DFT-r2SCAN gives rock salt tantalum monoxide an average volume per atom of 11.2 Å^3/atom. Measurements on TaO (Fm-3m) find a volume of 10.50 Å³/atom (diffraction).